{"compound": "Mg5Au3", "space_group": "P63/mcm", "system": "Li substituting for Mg (8-fold site), 1 in 20", "method": "HSE12", "remark": "doubtful", "density of states within about 0.4 eV of the Fermi energy [states/eV per atom]": 0.254}
{"compound": "Hf3Ru4Fe", "space_group": "P4/mmm", "system": "neutral Hf-on-Ru antisite (9-fold site), 32-atom cell", "method": "DFT (r2SCAN)", "density of states within about 0.4 eV of the Fermi energy [states/eV per atom]": 0.344, "spin polarization P close to the Fermi level [%]": -9.50, "total magnetic moment per cell [μB]": 14.87, "max. atomic spin moment m_s [μB]": 3.248}
{"compound": "GaZnIr2", "space_group": "Fm-3m", "system": "In_Ga, 1-in-8 replacement", "method": "optB88-vdW", "density of states within about 0.4 eV of the Fermi energy [states/eV per atom]": 0.307}
{"compound": "Zn8AuAg3Zr4", "space_group": "Imm2", "method": "HSEsol", "density of states within about 0.4 eV of the Fermi energy [states/eV per atom]": 0.397}
{"compound": "ZrHf3CN3", "space_group": "Pm-3m", "system": "O_i^0, supercell size: 32 atoms", "method": "SG4", "density of states within about 0.4 eV of the Fermi energy [states/eV per atom]": 0.234}
{"compound": "ScCoCuSn", "space_group": "F-43m", "system": "Fe substituting for Cu, 1 in 8", "method": "DFT (PBEsol)", "density of states within about 0.4 eV of the Fermi energy [states/eV per atom]": 0.682}
{"compound": "Nb3CAs", "space_group": "Cmcm", "method": "DFT (r2SCAN)", "density of states within about 0.4 eV of the Fermi energy [states/eV per atom]": 0.529}
{"compound": "InAuCu", "space_group": "Imma", "method": "DFT (r2SCAN)", "density of states within about 0.4 eV of the Fermi energy [states/eV per atom]": 0.302}
{"compound": "tetragonal spinel V2ZnO4", "method": "optB86b-vdW+SOC", "density of states within about 0.4 eV of the Fermi energy [states/eV per atom]": 0.601, "max. atomic spin moment m_s [μB]": 1.536, "max. abs. orbital moment on a single atom [μB]": 0.044, "expt.": "ordered moment 0.65 μB (for V, 1.8 K, neutron powder diffraction)"}
{"compound": "CuCo4Ru2", "space_group": "P3m1", "system": "Ag_Ru (site 2 of 4), 8.33% Ag doping", "method": "DFT (PBEsol)", "density of states within about 0.4 eV of the Fermi energy [states/eV per atom]": 1.059, "spin polarization P close to the Fermi level [%]": -25.99, "total magnetic moment per cell [μB]": 35.67, "max. atomic spin moment m_s [μB]": 1.682}
{"compound": "RuTiSr4O8", "space_group": "Cmmm", "method": "DFT-LDA", "density of states within about 0.4 eV of the Fermi energy [states/eV per atom]": 0.277, "spin polarization P close to the Fermi level [%]": -79.25, "max. atomic spin moment m_s [μB]": 1.247}
{"compound": "Sn6InCu3Au2", "space_group": "P-3m1", "method": "DFT (PBEsol)", "density of states within about 0.4 eV of the Fermi energy [states/eV per atom]": 0.404}
{"compound": "Al8CuPt2Ir", "space_group": "C222", "system": "Cu_Pt^0 (next to 8 Al and 2 Ir), supercell size: 36 atoms", "method": "HSEsol", "density of states within about 0.4 eV of the Fermi energy [states/eV per atom]": 0.344}
{"compound": "Ti2SbTe2", "space_group": "R-3m", "system": "neutral Te vacancy, 35-atom cell", "method": "r2SCAN+D3(BJ)+SOC", "density of states within about 0.4 eV of the Fermi energy [states/eV per atom]": 0.812}
{"compound": "Co8Zr3Sc", "space_group": "R3m", "method": "HSEsol", "density of states within about 0.4 eV of the Fermi energy [states/eV per atom]": 0.757}
{"compound": "VHf3S8", "space_group": "P2/m", "system": "Va_S^0 (site 2 of 4), supercell size: 24 atoms", "method": "r2SCAN+D3(BJ)", "density of states within about 0.4 eV of the Fermi energy [states/eV per atom]": 0.357, "spin polarization P close to the Fermi level [%]": 49.62, "max. atomic spin moment m_s [μB]": 1.392}